DFT results

r2SCAN+D3(BJ) run on Sn₃ZrS₅Te₃ (space group No. 156), external pressure of 1 GPa finished: electronic density of states near the Fermi level (within about 0.4 eV) = 0.216 states/eV per atom
rev-vdW-DF2 run on InGeTe₃ (space group No. 162) finished: formation energy = -0.16 eV atom⁻¹
LDA run on Ni₃Pt (space group No. 139), non-spin-polarized finished: calculated band gap = 0.00 eV
mBEEF run on MnCoS₃ (space group No. 11) finished: net magnetization = 0.51 Bohr magnetons per atom
SCAN+rVV10 run on PbMg2Se2Te (space group P3m1) finished: volume = 24.8 Å3/atom
LDA run on GaCuNi₂ (space group No. 123) finished: electronic density of states near the Fermi level (within about 0.2 eV) = 0.286 states/eV per atom
LDA run on Sn₄Si₇C (space group No. 156) (remark: doubtful: it includes the strain energy of another functional's geometry) finished: formation energy = 0.43 eV atom⁻¹
SevenNet-l3i5 (machine-learned potential) run on Ti3MoIn2 (space group Cmmm) (remark: doubtful: it relaxed to a cell whose proportions differ from the given one's by over 8%) finished: lowest zone-center optical phonon frequency (negative if imaginary) = -34.74 cm-1
PET-OMat-S (machine-learned potential) run on FeCoAl (space group P3m1) finished: G_H = 99.37 GPa, Hill Young's modulus E_H = 250.6 GPa, C11 = 339.0 GPa, C12 = 109.2 GPa, C13 = 83.30 GPa, C33 = 343.7 GPa
HSE06 run on Cd₃AuCa (space group No. 107) finished: volume = 24.5 Å3/atom
HSE06 run on brannerite-type zinc metavanadate (space group No. 12) finished: calculated direct gap E_g,dir = 3.683 eV; vs observed: smallest direct gap = 2.6 eV (powder, diffuse reflectance)
WC run on ZrScC4 (space group P6/mmm) finished: calculated band gap = 0.00 eV